Within MACE-MPA-0 (machine-learned potential), In3NAs2 [P3m1, no. 156] (at 3 gigapascals) is found to have an average volume per atom of 23.6 Å^3/atom.
Within optB88-vdW, LaYSbP [R3m, no. 160] is found to have an average volume per atom of 28.7 Å^3/atom.
HfVMo2N4 [P3m1] (-1% biaxial strain in the (0001) plane) was studied in DFT (PBEsol), where its average volume per atom equals 9.8 Å^3/atom.
RbAlS2 [P4_2/m, no. 84] was studied in DFT (PBEsol), where its average volume per atom equals 36.9 Å^3/atom.
ZnPdAg3 [Cm, no. 8] was studied in r2SCAN meta-GGA, where its average volume per atom equals 16.1 Å^3/atom.
When Bi2O3 (P-421c) is measured, the volume is 16.91 Å³/atom (diffraction). Within MACE-MPA-0+D3(BJ) (machine-learned potential), HP-bismuth sesquioxide is found to have an average volume per atom of 15.9 Å^3/atom.
Within r2SCAN meta-GGA, Pd2Rh2Cu [Cmcm, no. 63] is found to have an average volume per atom of 13.8 Å^3/atom.
When PdTe (P63/mmc) is measured, the volume is 21.17 Å³/atom (diffraction). palladium monotelluride [Fm-3m, no. 225] was studied in HSE06 hybrid DFT, where its average volume per atom equals 21.2 Å^3/atom.
In the lab, CsAuS2O8 (P21/c) shows a volume of 16.11 Å³/atom (diffraction). Within MACE-MPA-0 (machine-learned potential), CsAuS2O8 [P-1] is found to have an average volume per atom of 17.6 Å^3/atom.
MnCo5Tl6 [Cmmm, no. 65] was studied in r2SCAN meta-GGA (remark: doubtful: it relaxed to a cell whose proportions differ from the given one's by over 8%), where its average volume per atom equals 18.5 Å^3/atom.
In the lab, unstrained CoPt (P4/mmm) shows a volume of 13.34 Å³/atom (diffraction). Within PET-OMat-S (machine-learned potential), L10 CoPt [P4/mmm] (+1% uniaxial strain along [001]) is found to have an average volume per atom of 13.5 Å^3/atom.
Within PET-MAD-S 1.6 (machine-learned potential), In4N2PAs [Pmm2, no. 25] is found to have an average volume per atom of 20.7 Å^3/atom.
Sr2Mg2ZnAu3In4 [Cm, no. 8] was studied in DFT (PBEsol), where its average volume per atom equals 23.5 Å^3/atom.
Within OFR2, Mn2CoSn [F-43m, no. 216] (at 15 gigapascals) (remark: doubtful) is found to have an average volume per atom of 12.2 Å^3/atom.
Measurements on unstrained Ru2Ge3 (Pbcn) find a volume of 15.11 Å³/atom (diffraction). Within DFT (PBEsol), Ru2Ge3 [R-3c, no. 167] (biaxially strained by +1% in the (10-10) plane) is found to have an average volume per atom of 16.9 Å^3/atom.
Within r2SCAN meta-GGA, YMn2C2 [I4/mmm, no. 139] (remark: doubtful: it relaxed to a cell whose proportions differ from the given one's by over 8%) is found to have an average volume per atom of 11.8 Å^3/atom.